First-principles data

* Ni3TeO6-type Mn$_2$FeWO$_6$: DFT-r2SCAN lattice parameter a 5.223 Å, cell length c 13.91 Å; vs experiment: a = 5.297, c = 13.939 Å (polycrystal, 295 K, synchrotron powder XRD)